| Formula | Symmetry | System | Method | Remark | Result | expt. |
|---|---|---|---|---|---|---|
| Pt1 Se4 Sn1 | P-3m1, No. 164 | on the lattice of SnPtS4 | PBE+D3(BJ) | - | density of states within about 0.2 eV of the Fermi energy 0.204 states/eV per atom; arithmetic mean of the Voigt and Reuss shear moduli 30.14 GPa; aggregate Young's modulus Y (VRH) 81.11 GPa; C11 180.9 GPa; C12 78.40 GPa; C13 63.76 GPa | - |
| TaNbO4 | Cmmm | - | DFT (LDA) | - | formation energy -2.92 eV atom⁻¹ | - |
| delta-TiN | - | +1% uniaxial strain along [111] | DFT-PBE | - | cell volume per atom 9.6 Å³ per atom | unstrained TiN (Fm-3m): volume 9.49 Å³/atom (diffraction) |
| C14 Laves phase TiFe2 | P63/mmc | - | DFT-PBE | doubtful | net magnetization 0.86 μ_B/atom | - |
| t-HfO2 | - | -2% uniaxial strain along [001] | PET-OMat-S (machine-learned potential) | - | cell volume per atom 11.1 Å³ per atom | unstrained HfO2 (P21/c): volume 11.53 Å³/atom (diffraction) |
| Hg2SSe | R3m | - | DFT-PBEsol | doubtful | cell volume per atom 27.2 Å³ per atom | - |
| WMo2 | Fmmm | +2% uniaxial strain along [001] | DFT (r2SCAN) | - | density of states within about 0.2 eV of the Fermi energy 0.488 states/eV per atom; average vF 8.243 10⁵ m/s | - |
| A15 Mo3Al | Pm-3n | -1.2% biaxial strain in the (001) plane | EAM (force field) | - | cell volume per atom 16.2 Å³ per atom | - |
| Ba2YTaO6 | P4/mmm | +2% uniaxial strain along [110], other dimensions held | DFT-PBE | - | calculated energy gap 2.48 eV | unstrained Ba2YTaO6 (Fm-3m): band gap 4.6 eV (powder, diffuse reflectance) |
| Cr1 Si2 | P6_422, No. 181 | -2.25% biaxial strain in the (0001) plane | SevenNet-0 (machine-learned potential) | without LO-TO splitting | highest Γ-point phonon frequency 358 cm-1 | unstrained Cr1 Si2 (P6422): highest zone-centre phonon 456 cm⁻¹ (single crystal, 295 K, circularly polarised Raman) |
| Cu1 Fe1 Nd1 Si3 | P-6m2, No. 187 | - | DFT-PBE | - | formation energy -0.39 eV atom⁻¹ | - |
| orthorhombic ZnSiN2 | Pna2_1, No. 33 | +2% biaxial strain in the (010) plane | DFT-PBE | - | total (electronic + ionic) dielectric constant 10.5 | - |
| In1 Na1 S2 | Pna2_1, No. 33 | - | SevenNet-l3i5 (machine-learned potential) | - | K0 31 GPa | - |
| Pt2 Si3 V1 | Pmc2_1, No. 26 | -1.2% biaxial strain in the (001) plane | DFT-PBEsol | - | density of states within about 0.4 eV of the Fermi energy 0.339 states/eV per atom; energy relative to the unstrained structure 4.790 meV/atom; mean in-plane stress σ∥ (positive = tensile) -4.571 GPa | - |
| Cd1 In4 Se8 Zn1 | C2, No. 5 | +1% uniaxial strain along [001] | DFT (r2SCAN) | - | longest Se–X distance (X = first-shell neighbor) 2.655 Å; mean transverse normal strain -0.256 % | - |
| hexagonal Gd2O3 | P-3m1 | -3% uniaxial strain along [1-100] | HSE06+D3(BJ) | - | net magnetization 2.80 μ_B/atom | - |
| Co3 Ni1 Si4 | R3, No. 146 | -1% biaxial strain in the (0001) plane | DFT-PBEsol | - | strain along the (0001) plane normal 0.799 % | - |
| Na2Co2Nb4O13 | C2/m | - | PBE+U | - | lattice parameter a 15.85 Å; lattice constant b 3.852 Å; lattice constant c 9.703 Å; β (conventional cell) 98.50 deg | - |
| Pb2ScNbO6 | P4/mmm | - | GW (G0W0 from PBE) | - | calculated energy gap 2.34 eV | Pb2ScNbO6 (alloy, Pm-3m): band gap 3.2 eV (optical absorption edge) |
| In1 Li1 Y2 Zn8 | Pmmm, No. 47 | - | DFT-PBE | - | lattice parameter a 4.427 Å; lattice constant b 6.558 Å; lattice constant c 7.700 Å; theoretical density 6.111 g/cc; average nearest-neighbour interatomic distance 2.693 Å | - |
| Ge2 O8 Si1 Zr1 | Cmmm, No. 65 | +0.8% biaxial strain in the (001) plane | DFT-PBEsol | without LO-TO splitting | highest Γ-point phonon frequency 824 cm-1 | - |
| As6 Co1 O18 Sn1 | P1, No. 1 | - | PBE+U | - | net magnetization 0.12 μ_B/atom | - |
| Hg2Zn5S6Se | R3m | - | SevenNet-l3i5 (machine-learned potential) | - | C44 17.41 GPa | - |
| O8 Si3 Ti1 | P3, No. 143 | - | DFT-PBEsol | - | cell volume per atom 17.6 Å³ per atom | - |